DFT results

Within r2SCANh, BeSnAsP in Cc, monoclinic is found to have a calculated minimum direct band gap of 1.67 eV, a calculated band gap with SOC of 1.43 eV, a crystal density of 4.65 g/cm³ and an energy above the convex hull of competing phases of 5 meV per atom.
Ca₂GaPN₄ in Pmn2₁, orthorhombic was studied in DFT-HSE06, where its calculated minimum direct band gap equals 2.66 eV, its calculated band gap with SOC equals 2.66 eV, its crystal density equals 3.74 g/cm³ and its energy above the convex hull of competing phases equals 196 meV per atom.
Within DFT-HSE06, bismuth tungsten oxide in C2/m, monoclinic is found to have a calculated minimum direct band gap of 3.33 eV.
BaZnCl₄ in I4₁/a, tetragonal was studied in DFT-HSE06, where its calculated minimum direct band gap equals 6.18 eV.
Within HSE06+D3, AgCuHgSiSe4 in I-4 is found to have a calculated minimum direct band gap of 1.03 eV, a calculated band gap with SOC of 0.96 eV, a crystal density of 6.42 g/cm³ and an energy above the convex hull of competing phases of 15 meV per atom.
Within DFT-HSE06, hexagonal bismuth orthophosphate in P3₁21, trigonal is found to have a calculated minimum direct band gap of 5.89 eV and a calculated band gap with SOC of 4.92 eV. Experiment gives BiPO4 (P21/c) a band gap of 3.87 eV (powder, diffuse reflectance).
Within DFT-HSE06, dipotassium tritelluride in Pnma, orthorhombic is found to have a calculated minimum direct band gap of 1.52 eV.
Within DFT-HSE06, LaRhI in P-3m1, trigonal is found to have a calculated minimum direct band gap of 0.99 eV.
Within DFT-HSE06, Al2GeTe in I-42d is found to have a calculated minimum direct band gap of 1.63 eV and a calculated band gap with SOC of 1.47 eV.
Within DFT-HSE06, MgNiBr₄ in C2/m, monoclinic is found to have a calculated minimum direct band gap of 3.68 eV and a calculated band gap with SOC of 3.61 eV.
CaBi4O9 in Cmc21 was studied in DFT-HSE06, where its calculated minimum direct band gap equals 1.25 eV, its calculated band gap with SOC equals 1.09 eV and its crystal density equals 8.32 g/cm³.
Within DFT-HSE06, In₃GaO₆ in R3, rhombohedral is found to have a calculated minimum direct band gap of 3.15 eV and a calculated band gap with SOC of 3.07 eV.
Within DFT-HSE06, CdAlSbTe in R3m, rhombohedral is found to have a calculated minimum direct band gap of 1.70 eV and a calculated band gap with SOC of 1.44 eV.
Ag2InGaTe4 in I-4 was studied in DFT-HSE06, where its calculated minimum direct band gap equals 1.08 eV. Experimentally, AgGa0.5In0.5Te2 (alloy, I-42d) has a band gap of 1.12 eV (film, 295 K, optical absorption edge).
Within HSE06+D3, CuPt-ordered GaAlAs₂ in R3m, rhombohedral is found to have a calculated minimum direct band gap of 1.93 eV, a crystal density of 4.63 g/cm³ and an energy above the convex hull of competing phases of 4 meV per atom.
LiCaBi in Pnma, orthorhombic was studied in DFT-HSE06, where its calculated minimum direct band gap equals 1.08 eV, its crystal density equals 5.45 g/cm³ and its energy above the convex hull of competing phases equals -82 meV per atom.